According to HSE06@PBE, an ultrathin sheet of GaInTe<sub>2</sub> has a theoretical E<sub>g</sub> of 1.9 eV.
At the HSE06@PBE level, trigonal GeO<sub>8</sub>Pb<sub>2</sub>Si (P3) (constrained to the Sn<sub>2</sub>GeSiO<sub>8</sub> lattice) shows a theoretical E<sub>g</sub> of 3.0 eV.
At the mBJ level, PbSc2B2O7 (R32) (-1% uniaxial strain along [0001]) shows a theoretical E<sub>g</sub> of 5.6 eV.
According to DFT (PBE), tetragonal NiZr<sub>2</sub> (I4/mcm) (external pressure of 4.5 GPa) has a theoretical E<sub>g</sub> of 0.0 eV. As measured, NiZr2 (I4/mcm) at ambient pressure has a band gap of 0 eV (a metal, no gap).
According to DFT (PBE), rhombohedral Al<sub>3</sub>GaO<sub>6</sub> (R3) ((0001) in-plane biaxial strain of +2.4%) has a theoretical E<sub>g</sub> of 4.0 eV. In experiments on Al3GaO6 (alloy, R-3c), the band gap is 7.88 eV (film, XPS energy-loss onset).
According to HSE06@PBE, tetragonal LiSrGaP₂ (I4̄m2, No. 119) (+2% [110] uniaxial strain, lateral dimensions fixed) has a theoretical E<sub>g</sub> of 1.3 eV.
At the DFT (PBE) level, tetragonal CeLaTa<sub>2</sub>Te<sub>2</sub> (P4mm) shows a theoretical E<sub>g</sub> of 0.0 eV.
According to HSE06@PBE, cubic LaAlO3 (Pm-3m) (-0.75% biaxial strain in the (001) plane) has a theoretical E<sub>g</sub> of 5.0 eV. When unstrained LaAlO3 (perovskite) is measured, the band gap is 5.6 eV (d-state bandgap).
At the DFT (PBE) level, orthorhombic N<sub>8</sub>Nb<sub>7</sub>Ta (Fmm2) shows a theoretical E<sub>g</sub> of 0.0 eV.
According to DFT (PBE), tetragonal GeO<sub>8</sub>SiZr<sub>2</sub> (I-4) has a theoretical E<sub>g</sub> of 3.8 eV.
At the PBEsol+D3(BJ) level, elpasolite Cl<sub>6</sub>Cs<sub>2</sub>LaLi shows a theoretical E<sub>g</sub> of 4.8 eV.
According to rSCAN, NiAs-type NbS (P63/mmc) has a theoretical E<sub>g</sub> of 0.0 eV.
According to LDA (VWN), trigonal BInNSb (P3m1) ((0001) in-plane biaxial strain of +2.4%) has a theoretical E<sub>g</sub> of 0.0 eV.
According to B3LYP, zinc blende CdTe (-0.5% [111] uniaxial strain) has a theoretical E<sub>g</sub> of 1.9 eV. In experiments on unstrained CdTe (cubic, F-43m), the band gap is 1.44 eV (direct).
At the GW (G₀W₀@PBE) level, zinc-blende CdS (F-43m) shows a theoretical E<sub>g</sub> of 1.9 eV. In the lab, it shows a band gap of 2.5 eV (cubic, direct).
According to DFT (PBE), tetragonal AlGa<sub>2</sub>Sb<sub>3</sub> (I-4m2) has a theoretical E<sub>g</sub> of 0.4 eV.
At the DFT-LDA level, C15 LaNi2 (Fd-3m) (+0.5% biaxial strain in the (111) plane) shows a theoretical E<sub>g</sub> of 0.0 eV. Measurements on unstrained LaNi2 (phase not stated) find a band gap of 0 eV (a metal, no gap).
According to DFT (PBEsol), hexagonal B<sub>4</sub>Ir<sub>6</sub>LuY (P6/mmm) has a theoretical E<sub>g</sub> of 0.0 eV.
According to DFT-LDA, kalininite (Cr<sub>2</sub>S<sub>4</sub>Zn) (-1.5% [001] uniaxial strain) has a theoretical E<sub>g</sub> of 0.0 eV.
At the r2SCAN meta-GGA level, cubic FeO<sub>6</sub>Pb<sub>2</sub>Ta (Fm-3m) (ferromagnetic) shows a theoretical E<sub>g</sub> of 1.3 eV.
At the DFT (PBEsol) level, tetragonal Ag<sub>3</sub>Co<sub>3</sub>Fe<sub>2</sub> (P4mm) (-0.75% [001] uniaxial strain) shows a theoretical E<sub>g</sub> of 0.0 eV.
According to GLLB-SC, an ultrathin sheet of As<sub>2</sub>Te<sub>3</sub> (biaxial in-plane strain ε = +1.2%) has a theoretical E<sub>g</sub> of 0.9 eV.
At the DFT-LDA level, hexagonal Au<sub>2</sub>BeC<sub>2</sub>Si (P-6m2) shows a theoretical E<sub>g</sub> of 0.0 eV.
At the DFT (PBE) level, trigonal CdClHgSb (P3m1) shows a theoretical E<sub>g</sub> of 0.0 eV.
At the HSE06@PBE level, hexagonal InTe (P6<sub>3</sub>/mmc) (-0.8% [11-20] uniaxial strain) shows a theoretical E<sub>g</sub> of 0.7 eV. In experiments on InTe (P63/mmc), the band gap is 2.1 eV (film, 1 layer, scanning tunnelling spectroscopy).
According to HSE06@PBE, rhombohedral CdO<sub>6</sub>Si<sub>2</sub>Zn (R3) ((0001) in-plane biaxial strain of +4.5%) has a theoretical E<sub>g</sub> of 4.2 eV.
According to r2SCAN meta-GGA, rhombohedral BrO<sub>3</sub>Rb (R3m) has a theoretical E<sub>g</sub> of 4.3 eV.
At the HSE06@PBE level, wurtzite ZnS (P63mc) (+2% biaxial strain in the (10-10) plane, other dimensions held) shows a theoretical E<sub>g</sub> of 2.9 eV. When unstrained ZnS (2H, P63mc) is measured, the band gap is 3.91 eV (2 K, gap at Gamma).
At the DFT (PBE) level, monoclinic AgAuBi<sub>2</sub>Sn<sub>6</sub> (C2) shows a theoretical E<sub>g</sub> of 0.0 eV.
According to RPBE, HfSi2O6 (C222) has a theoretical E<sub>g</sub> of 5.1 eV.
According to HSE06@PBE, SnSi4C5 (Cm) has a theoretical E<sub>g</sub> of 1.9 eV.
At the vdW-DF-C09 level, trigonal Na<sub>3</sub>Nb<sub>2</sub>O<sub>9</sub>Ta (P-3m1) shows a theoretical E<sub>g</sub> of 1.7 eV.